Calculated properties

compound  symmetry  system  method  remark  result  experimental value
tetragonal AlCuCo  No. 107  at a pressure of 8 GPa  r2SCAN+rVV10  -  density of states within about 0.2 eV of the Fermi level 0.414 states/eV per atom; mean Fermi velocity 4.452 10⁵ m/s  -
As2S2Se  Immm  -  PET-OMat-S (machine-learned potential)  without LO-TO splitting  top optical phonon 269 cm⁻¹  -
tetragonal Mn4YBaP4  No. 123  at a pressure of 3 GPa  HSE06  -  net moment 1.68 μB per atom  -
tetragonal PbCo7  No. 139  -  r2SCAN  doubtful  energy of formation 0.25 eV per atom  -
UIn3  Pm-3m  -  HSE06  -  density of states within about 0.4 eV of the Fermi level 0.311 states/eV per atom; largest spin moment on one atom 2.574 μB  ordered moment = 1 μB (for U)
pentaerythritol (C5H12O4)  -  -  LDA  -  hole mass (harmonic mean over directions) 3.106 m_e  -
trigonal VMnInBr6  No. 149  -  r2SCAN  -  energy of formation -1.21 eV per atom  -
triclinic C18H14O2Se2  No. 2  +3% equibiaxial strain in (001)  LDA  -  calculated band gap 0.90 eV  -
monoclinic Al12Nb2Ta  No. 8  -  PET-OMat-S (machine-learned potential)  -  shear modulus (Hill average) 34.42 GPa; Young's modulus (Hill average) 92.49 GPa; Poisson's ratio (Hill average) 0.344; longitudinal speed of sound in a polycrystal 5.680 km/s; transverse speed of sound in a polycrystal 2.773 km/s; elastic Debye temperature 360.1 K  -
C3H8ClNO4  P21/c  at 3 GPa  r2SCAN+D3(BJ)  doubtful: two programs disagree under rVV10  hole mass (harmonic mean over directions) 3.700 m_e  -
monoclinic ordered Tl2S0.5Se0.5  No. 12  -1.6% equibiaxial strain in (010)  HSE06  -  density of states within about 0.2 eV of the Fermi level 0.043 states/eV per atom  -
hexagonal GaHgGd  No. 194  [1-100] axis strained uniaxially by +2%  PET-OMat-S (machine-learned potential)  -  volume 23.3 Å³ per atom  -
LuRh2Ni  P4/mmm  -  r2SCAN  -  volume 15.1 Å³ per atom  -
α-GeSe  -  [010] axis strained uniaxially by +0.75%  GW (G0W0@r2SCAN)  -  calculated band gap 1.37 eV  unstrained GeSe (Pnma): band gap = 1.08 eV (powder, optical reflectance)
tetragonal InTe  I4/mcm  -2.4% biaxial strain in the (100) plane  r2SCAN  -  volume 32.4 Å³ per atom  unstrained InTe (Fm-3m): volume = 29.22 Å³/atom (diffraction)
In5CN4  I4/m  +2.25% biaxial strain in the (110) plane, other dimensions held  r2SCAN  -  mean distance to the nearest neighbour 2.341 Å; shortest distance from C to its first shell of neighbours 2.366 Å; longest distance from C to its first shell of neighbours 2.396 Å  -
trigonal PtSn2TaSe8  No. 156  -  BEEF-vdW  -  calculated band gap 0.00 eV  -
monoclinic PtPdB  No. 10  -  HSE06  -  density of states within about 0.2 eV of the Fermi level 0.200 states/eV per atom  -
orthorhombic SnCdCu2Te4  No. 25  -  PBEsol  -  density 6.128 g/cm³; mean distance to the nearest neighbour 2.604 Å; lattice constant a 4.392 Å; lattice constant b 8.743 Å; lattice constant c 6.129 Å; mean distance from the Te site to its 4 nearest neighbours 2.681 Å  SnCdCu2Te4 (tetragonal, I-42m): density = 6.1318 g/cm³ (calculated from lattice parameters, X-ray diffraction)
rhombohedral IrLa2Ba  No. 166  -0.5% equibiaxial strain in (0001)  TM  doubtful  mean Fermi velocity 2.884 10⁵ m/s  -
monoclinic PdPtFe6  No. 12  P4/mmm ordered phase  HSE06  -  net moment 2.39 μB per atom  -
hexagonal SrO  No. 194  -  HSE06+BSE  -  reflectance at 589 nm 12.55 %; refractive index at 589 nm 2.097  SrO (rock-salt, Fm-3m): refractive index = 1.87 (at 589 nm)
Mo2C  Pbcn  +1.5% biaxial strain in the (100) plane, other dimensions held  HISS  -  calculated band gap 0.00 eV  unstrained Mo2C (alpha-Mo2C, orthorhombic, Pbcn): band gap = 0 eV (a metal, no gap)
Fe3AlInSi3  P-1  +1% biaxial strain in the (001) plane  vdW-DF-C09  doubtful: the gap is so narrow that the bands may be crossed or inverted  calculated band gap 0.14 eV  -
monoclinic Ta2SrO6  No. 12  (100) plane strained biaxially by +1.5%, remaining dimensions unchanged  HSE06  -  calculated band gap 5.69 eV  unstrained Ta2SrO6 (orthorhombic, Pnma): band gap = 4.4 eV
tetragonal Sn4AuPt3Ba2  No. 115  -  HSE06  -  density of states within about 0.2 eV of the Fermi level 0.396 states/eV per atom  -
hexagonal ZnAu5  No. 189  [0001] axis strained uniaxially by -0.5%  PET-OMat-S (machine-learned potential)  -  volume 17.5 Å³ per atom  -
NbVRu3Ge2  R3m  -  r2SCAN  -  lattice constant a 4.214 Å; lattice constant c 20.65 Å; density 9.293 g/cm³; mean distance to the nearest neighbour 2.548 Å  -
monoclinic CoCaSr2S6  No. 14  spin-restricted  PBEsol  -  volume 20.9 Å³ per atom  -
hexagonal Al2ScB6  No. 191  -  MACE-MPA-0 (machine-learned potential)  -  bulk modulus 208 GPa  -
La2TiN2Se2  I4/mmm  -  HSE12  -  calculated smallest direct gap 1.240 eV  -
hexagonal Al2ZnB6  No. 194  -  PBEsol  -  density of states within about 0.4 eV of the Fermi level 0.118 states/eV per atom; energy relative to the P6/mmm order with 50% unlike pairs 4.671 meV/atom  -